First-principles data

Y2NiZn (space group P21/m), +1.6% uniaxial strain along [001]; r2SCAN; volume: 21.7 Å³ per atom
Mg3CrO6 (space group R3); optB88-vdW; volume: 10.3 Å³ per atom
orthorhombic Ir2Ti (space group #65); PBEsol; volume: 14.3 Å³ per atom
NiCu5Sn2 (space group Pmm2); r2SCAN; volume: 13.7 Å³ per atom
hexagonal GaInO7Zn4 (space group #194); r2SCAN; volume: 11.8 Å³ per atom
tetragonal AlB4N5 (space group #119); PET-MAD-S 1.6+D3(BJ) (machine-learned potential); volume: 6.6 Å³ per atom
Au4In3Sb (space group Fmmm); MACE-MPA-0 (machine-learned potential); volume: 23.9 Å³ per atom
rhombohedral Ge5Te6 (space group #166), -1% biaxial strain in the (0001) plane; rev-vdW-DF2; volume: 27.1 Å³ per atom
hexagonal GaIr (space group #194); PET-MAD-S 1.6 (machine-learned potential); volume: 15.9 Å³ per atom [expt.: GaIr (Pm-3m): volume 13.55 Å³/atom (diffraction)]
rhombohedral Cd3S4Zn (space group #166); r2SCAN; volume: 19.3 Å³ per atom
HfSb2 (space group Pnma); MACE-MPA-0 (machine-learned potential); volume: 23.4 Å³ per atom [expt.: HfSb2 (Pnnm): volume 24.00 Å³/atom (diffraction)]
monoclinic As2O9S2 (space group #14), at 2 GPa; r2SCAN+D3(BJ)+SOC; volume: 12.7 Å³ per atom [expt.: As2O9S2 (P21/c) at ambient pressure: volume 14.13 Å³/atom (diffraction)]